How well do first-principles methods describe K3HoV2O8 (P-3m1)?

Volume. Experiment gives 16.03 Å³/atom (293 K, diffraction). Calculations give 16.17 Å³/atom with r2SCAN and 17.09 Å³/atom with PBE+U.

Lattice constant a. In the lab it is 5.849 Å (293 K, diffraction). Calculations give 5.999 Å with PBE+U.

Lattice constant c. Experiment gives 7.574 Å (single crystal, 293 K, single-crystal X-ray diffraction). Calculations give 7.679 Å with PBE+U.